Calculated properties

tetragonal BaTiO3 [P4mm] (+1% axial strain in the [001] direction) was studied in PBEsol, where its energy relative to the unstrained cell equals 0.277 meV/atom and its uniaxial stress, positive in tension equals 0.894 GPa.
Na2TaNbO6 [P4/m] (ε_biax = +2% in the (001) plane) was studied in PBE, where its calculated smallest direct gap equals 2.053 eV.
ordered CoGe0.25Si0.75 [R3] was studied in PBEsol, where its formation energy equals -0.61 eV per atom.
Within r2SCAN, B2 CuZr is found to have a density of states within about 0.2 eV of the Fermi level of 1.386 states/eV per atom and a mean Fermi velocity of 2.923 10⁵ m/s.
Within CHGNet 0.3.0 (machine-learned potential), anatase (TiO2) (ε_biax = +0.8% in the (100) plane) is found to have an energy relative to the unstrained cell of 0.868 meV/atom and a mean in-plane stress, positive in tension of 1.412 GPa.
Within PBEsol, Y5Pb3 [P63/mcm] (ε_biax = +3% in the (10-10) plane) is found to have a density of states within about 0.4 eV of the Fermi level of 0.690 states/eV per atom, an energy relative to the unstrained cell of 18.73 meV/atom and a mean in-plane stress, positive in tension of 3.481 GPa.
CaZn2P2 [P-3m1] (ε_biax = +2% in the (0001) plane) was studied in PBEsol, where its mean electron effective mass equals 0.31 electron masses.
Pb4Sn2S4TeSe [Amm2] (ε_biax = +1% in the (001) plane) was studied in SevenNet-0 (machine-learned potential), where its energy relative to the unstrained cell equals 1.133 meV/atom and its mean in-plane stress, positive in tension equals 0.623 GPa.
PbFCl-type SrFCl (ε_biax = -2.4% in the (001) plane) was studied in PBE, where its calculated smallest direct gap equals 5.948 eV.
Within PET-OMat-S (machine-learned potential), TaNb2VN4 [R3m] (at 3 GPa) is found to have a volume of 10.4 Å³ per atom.
Within PBE+D3(BJ), BiSbSe2Te [R3m] is found to have a shear modulus (Hill average) of 25.16 GPa, a Young's modulus (Hill average) of 62.37 GPa, an elastic constant C11 of 86.34 GPa, an elastic constant C12 of 22.07 GPa, an elastic constant C13 of 26.35 GPa and an elastic constant C33 of 48.52 GPa.
Within PBE, TaP [P-6m2] (on the lattice of MoP) is found to have an elastic constant C13 of 252.0 GPa, an elastic constant C33 of 569.5 GPa and an elastic constant C44 of 270.1 GPa.
PtZnSeTe [P4/mmm] (-1.2% axial strain in the [110] direction) was studied in r2SCAN, where its lattice constant a equals 3.849 Å, its lattice constant c equals 5.454 Å, its density equals 9.600 g/cm³, its mean distance to the nearest neighbour equals 2.700 Å, its shortest distance from Zn to its first shell of neighbours equals 2.700 Å and its longest distance from Zn to its first shell of neighbours equals 2.743 Å.
GaAlAsSb [P3m1] was studied in r2SCAN, where its elastic constant C33 equals 137.1 GPa, its elastic constant C44 equals 31.34 GPa, its Poisson's ratio (Hill average) equals 0.246, its Vickers hardness (empirical estimate) equals 5.888 GPa, its longitudinal speed of sound in a polycrystal equals 4.952 km/s and its transverse speed of sound in a polycrystal equals 2.876 km/s.
Within PBE+D3, Ga2SSe2 [P3m1] (at p = 3 GPa) is found to have a volume of 20.1 Å³ per atom.
Cd2PtZn [P4/mmm] (-3.6% biaxial strain parallel to (001), zero out-of-plane strain) was studied in rev-vdW-DF2, where its density of states within about 0.2 eV of the Fermi level equals 0.327 states/eV per atom and its mean Fermi velocity equals 9.839 10⁵ m/s.
ordered SnS1.5Se0.5 [P3m1] (ε_biax = +1% in the (0001) plane) was studied in PET-OMat-S+D3(BJ) (machine-learned potential), where its volume equals 23.6 Å³ per atom.
Li2NiMn3O8 [R-3m] was studied in r2SCAN, where its net magnetic moment equals 0.00 μB per atom. In the lab, LiNi0.5Mn1.5O4 (alloy, spinel) shows a saturation moment per atom of 0.469 μB (4.2 K).
ordered Sn0.4Si0.6O2 [C2] (keeping the Ge2Si3O10 lattice) was studied in r2SCAN, where its mean electron effective mass equals 0.87 electron masses.
Within PBEsol, cubic RbPbI3 [Pm-3m] is found to have a mean electron effective mass of 0.17 electron masses.
Within PBE, Ni3Cu5 [P2/m] (ε_biax = -0.75% in the (010) plane) is found to have a longest distance from Ni to its first shell of neighbours of 2.548 Å and a strain normal to the (010) plane of 0.741 %.
Within PBEsol, Ru2CoNi [P2/m] is found to have a density of 11.07 g/cm³, a mean distance to the nearest neighbour of 2.549 Å, a lattice constant a of 4.403 Å, a lattice constant b of 2.586 Å, a lattice constant c of 4.483 Å and a β of the conventional cell of 110.0 °.
Ir7Pt [Cmmm] (+2.4% biaxial strain parallel to (010), zero out-of-plane strain) was studied in r2SCAN, where its mean distance to the nearest neighbour equals 2.758 Å, its shortest distance from Pt to its first shell of neighbours equals 2.777 Å and its longest distance from Pt to its first shell of neighbours equals 2.798 Å.
Within MACE-MPA-0 (machine-learned potential), CuMnP [P4/nmm] is found to have a bulk modulus of 86 GPa.
Within PBE, LaScO3 [P3m1] is found to have a calculated smallest direct gap of 3.664 eV. In the lab, LaScO3 (Pnma) shows a band gap of 6.0 eV (onset of optical conductivity).
TiN [Fm-3m] (on the lattice of ZrN) was studied in MACE-MPA-0 (machine-learned potential), where its longitudinal speed of sound in a polycrystal equals 6.469 km/s, its transverse speed of sound in a polycrystal equals 3.849 km/s and its elastic Debye temperature equals 550.4 K. Experiment gives unstrained TiN (B1, Fm-3m) a Debye temperature of 636 K (calorimetric, computed per mole of metal atoms, not per mole of all atoms, low-temperature specific heat).
Fe2CoNi [P-6m2] was studied in PBEsol (remark: doubtful), where its density of states within about 0.2 eV of the Fermi level equals 1.438 states/eV per atom and its spin polarisation near the Fermi level equals -5.09 %.
Within CHGNet 0.3.0 (machine-learned potential), hcp Ru [P63/mmc] is found to have a volume of 14.0 Å³ per atom. In experiments on it, the volume is 13.57 Å³/atom (diffraction).
Within LDA, Pd6GeSi2 [P-62m] is found to have a formation energy of -0.67 eV per atom.
ordered Ge0.25Sn0.75O [Pmm2] (at p = 4.5 GPa) was studied in PBE+D3(BJ), where its volume equals 15.2 Å³ per atom.
HfZrTiGeO8 [I-4] (+0.75% axial strain in the [001] direction) was studied in PBEsol, where its mean transverse strain equals -0.163 %.
Within PBE, TaAs [F-43m] is found to have a formation energy of 0.52 eV per atom.